Simulation summary

Li4CuNF2 (Immm) / DFT-HSE06 / enthalpy of formation -1.5 eV/atom
SrLa2S2H4 (I4/mmm), on the lattice of SrAc2S2H4 / M06-2X / calculated bandgap 4.3 eV
Nb-V-Rh compound Nb2VRh (P4/mmm), biaxially strained by +4.5% in the (001) plane / WC / mean density of states in a window of roughly ±0.2 eV centred on EF 0.983 states/eV per atom / mean Fermi speed 3.010 10⁵ m/s / E_strain 54.76 meV per atom / average in-plane normal stress (+ tensile, − compressive) 12.01 GPa
titanium oxide (TiO) (P-62m), biaxially strained by -2.4% in the (10-10) plane / DFT (LDA) / cell volume per atom 10 Å³ per atom [measured: unstrained TiO (Fm-3m): volume = 9.89 Å³/atom (diffraction)]
barium iridium hydride (Ba2IrH5) (I4mm) / DFT-PBEsol / cell volume per atom 16 Å³ per atom
cadmium mercury zinc sulfide (Cd3Hg2Zn3S8) (P3m1), biaxially strained by -3% in the (0001) plane / r2SCAN0 / calculated bandgap 2.4 eV
strontium oxide (SrO2) (Immm) / DFT-HSE06 / cell volume per atom 15 Å³ per atom [measured: SrO2 (I4/mmm): volume = 13.76 Å³/atom (diffraction)]
cadmium mercury selenide (Cd2HgSe3) (Cc), biaxially strained by -1.5% in the (001) plane / HSEsol / calculated Eg (direct) 0.855 eV / E_strain 3.659 meV per atom / average in-plane normal stress (+ tensile, − compressive) -1.405 GPa